Simulation summary

Within r2SCAN, tetragonal EuHfRh$_2$ (#123) is found to have an electrons per atom (filled shells, Eu 5d) of 1.7, a band centre from the Fermi level (filled shells, Eu 5d) of -2.26 eV, an electrons per atom (filled shells, Eu 4f) of 6.8, a band centre from the Fermi level (filled shells, Eu 4f) of -0.40 eV, an electrons per atom (filled shells, Hf 5d) of 2.7 and a band centre from the Fermi level (filled shells, Hf 5d) of -3.17 eV.
Within r2SCAN, orthorhombic GdMn$_{12}$ (#44) is found to have a log moment slope with log volume of 0.62 and a hydrostatic bulk modulus of 65.5 GPa.
orthorhombic CH$_7$F$_5$N$_4$Zr (#62) was studied in r2SCAN+rVV10, where its volume equals 9.8 Å³ per atom. In experiments on CH7F5N4Zr (Pnma), the volume is 10.27 Å³/atom (283 K, diffraction).
Within r2SCAN, monoclinic CaNb(PO$_4$)$_2$ (#12) is found to have an electron mass (along b) of 4.6 m_e, an electron mass (at 3° from the normal to the bc plane) of 5.6 m_e and an electron mass (at 3° from c) of 18 m_e.
Within r2SCAN, cubic V$_3$Cu$_2$N (#213) is found to have a field gradient Vzz (V) of 6.81 ×10²¹ V/m², a field gradient's asymmetry (V) of 0.54, a quadrupole coupling size (V) of 8.56 MHz, a highest NQR line (V) of 1.78 MHz, a field gradient Vzz (Cu) of -0.27 ×10²¹ V/m² and a field gradient's asymmetry (Cu) of 0.00.
Within HSE06, K3NaPa2Te6 (C2/m) is found to have a calculated least direct gap of 2.50 eV.
monoclinic Na$_2$Sr$_2$NpO$_6$ (#12) was studied in r2SCAN+U, where its mean Bader charge (Na) equals 0.88 e, its mean Bader charge (Sr) equals 1.59 e, its mean Bader charge (Np) equals 2.72 e and its mean Bader charge (O) equals -1.28 e.
triclinic C$_{24}$H$_{28}$B$_2$CaN$_{16}$O$_2$ (#2) was studied in r2SCAN+rVV10, where its mean electron mass equals 5.70 electron masses.
monoclinic La$_3$Rh$_2$Ge$_4$ (#12) was studied in r2SCAN, where its mean interband ε2 from 800 to 2500 nm equals 29.
Within r2SCAN, monoclinic WMoNiP$_3$ (#12) is found to have an elastic constant (C46) of -28.6 GPa.
Within r2SCAN, monoclinic La$_3$Pt$_3$Ga (#12) is found to have a volume of 24.1 Å³ per atom.
Within r2SCAN+rVV10, monoclinic Sr$_{12}$Bi$_5$P$_2$ (#12) is found to have a nearest neighbours (Sr–P) of 2.97 Å and a nearest neighbours (Sr–Bi) of 3.31 Å.